| crystal | space group | case | theory | remark | result | experiment |
|---|---|---|---|---|---|---|
| Al8RhNiIr2 | No. 21 | - | PBE | - | theoretical electronic band gap 0.00 eV | - |
| Ni4YB | No. 191 | +3.6% (10-10) biaxial strain | PET-OMAD-S (machine-learned potential) | - | E(ε) − E(0) 27.74 meV atom⁻¹; mean biaxial stress (tension positive) 9.782 GPa | - |
| Al2SeS | P3m1 | at 4.5 GPa | rev-vdW-DF2 | - | orientationally averaged effective hole mass (harmonic average) 0.398 m_0 | - |
| VCuCs4F8 | No. 140 | - | PBE+U | - | formation energy -2.77 eV per atom | - |
| ordered Hg0.25Zn0.75S | No. 156 | +0.75% (0001) biaxial strain | PBE | without LO-TO splitting | ω_max(Γ) 319 cm-1 | - |
| Co3PdNi3 | R3 | - | AM05 | doubtful: it includes the strain energy of another functional's geometry | formation energy 0.04 eV per atom | - |
| FeMnBi2O6 | No. 146 | -1% (0001) biaxial strain | MACE-MPA-0 (machine-learned potential) | - | cell volume per atom 12.8 Å³ per atom | - |
| purple plague (AuAl2) | No. 225 | lattice fixed to that of AuGa2 | SevenNet-0 (machine-learned potential) | - | compression modulus 69 GPa | - |
| Al5Ag5Gd2 | No. 47 | - | PBE+U | - | formation energy -0.33 eV per atom | - |
| HgAs2O6 | No. 162 | +2.25% (0001) biaxial strain | PBE | - | theoretical electronic band gap 0.21 eV | - |
| Sn2Pd2Cu3Ag | No. 160 | - | revPBE | - | electronic density of states near the Fermi level (within about 0.2 eV) 0.326 states/eV per atom | - |
| Rb4ZrSe4 | P-43m | -1% biaxial strain in the (110) plane | PET-OMat-S (machine-learned potential) | - | cell volume per atom 39.0 Å³ per atom | - |
| CuNa2Br3 | No. 164 | - | GW (G0W0 from PBE) | - | theoretical electronic band gap 2.89 eV | - |
| ordered GaSe0.125S0.875 | No. 156 | at p = 0.5 GPa | PBE0@PBE | - | theoretical smallest valence-to-conduction band gap at the same k-point 2.960 eV | - |
| CuPt-ordered In0.5Ga0.5Sb | - | -1.6% (0001) biaxial strain | PBE | - | a-axis lattice constant 4.462 Å; unit-cell parameter c 22.43 Å; mass density 5.516 g/cc; mean nearest-neighbour distance 2.719 Å; minimum first-shell distance around Sb 2.684 Å; longest Sb bond length in the first coordination shell 2.853 Å | - |
| ordered Zr0.5Ti0.5O2 | No. 65 | +1% (001) biaxial strain | r2SCAN | - | theoretical smallest valence-to-conduction band gap at the same k-point 2.580 eV | unstrained Zr0.5Ti0.5O2 (alloy, Pbcn): band gap 3.65 eV (diffuse reflectance at room temperature) |
| Cu3Ag3N2 | No. 115 | - | PET-OMat-S (machine-learned potential) | - | compression modulus 88 GPa | - |
| CrFeCN | P3m1 | -0.8% biaxial strain in the (0001) plane | LDA | - | net spin moment 0.59 μ_B/atom | - |
| ordered Ge0.7Si0.3 | No. 44 | - | SevenNet-l3i5 (machine-learned potential) | - | Debye temperature from elastic constants 334.0 K | - |
| NbTaK2O6 | No. 160 | - | PBEsol | - | average electron effective mass 0.47 m_0 | - |
| AlMnO3 | No. 2 | -1.2% (001) biaxial strain | PBE | - | maximum local spin moment 3.507 μB; E(ε) − E(0) 3.556 meV atom⁻¹; mean biaxial stress (tension positive) -4.617 GPa | - |
| ordered In0.25Ga0.75As | No. 115 | - | PBEsol | - | compression modulus 63 GPa | - |
| alpha-manganese sulfate | - | -0.75% (100) biaxial strain | PBE | - | a-axis lattice constant 5.350 Å; length of lattice vector b 8.116 Å; unit-cell parameter c 6.871 Å; mass density 3.362 g/cc; mean nearest-neighbour distance 1.589 Å; minimum first-shell distance around S 1.473 Å | MnSO4 (Cmcm): a = 5.267, b = 8.046, c = 6.848 Å (diffraction, on the paper's own axes); unstrained MnSO4 (α, Cmcm): density 3.46 g/cm³ (X-ray density, from lattice constants) |
| La2RuGaO6 | I4/m | - | PBEsol | - | mass density 7.604 g/cc; mean nearest-neighbour distance 2.062 Å; a-axis lattice constant 5.476 Å; unit-cell parameter c 7.932 Å; mean Ga-site bond distance (CN = 6) 1.958 Å | - |
| CoPd3Ni2 | C2/m | -4.5% uniaxial strain along [001] | EAM (force field) | - | cell volume per atom 13.1 Å³ per atom | - |
| Ni4V4GeSi3 | No. 6 | - | PBEsol | - | formation energy -0.58 eV per atom | - |
| AlGaAg2S4 | No. 82 | +2.4% (001) biaxial strain | r²SCANh+D4 | - | theoretical smallest valence-to-conduction band gap at the same k-point 2.646 eV | - |
| GaAl3As2Sb2 | P3m1 | - | SevenNet-0 (machine-learned potential) | - | formation energy -0.29 eV per atom | - |
| Pt3FeB4 | No. 8 | - | PBE | - | net spin moment 0.04 μ_B/atom | - |
| AlInO3 | No. 160 | -2% (11-20) biaxial strain | PBEsol | doubtful | longest Al bond length in the first coordination shell 1.882 Å | - |
| RbFe2O6 | Fd-3m | - | PBEsol | - | electronic density of states near the Fermi level (within about 0.4 eV) 0.455 states/eV per atom; spin polarization ratio near the Fermi energy -23.08 %; maximum local spin moment 2.067 μB | - |
| PbAsSe | - | atomically thin sheet | PBE+D3(BJ) | - | ionization potential (IP) 5.67 eV | - |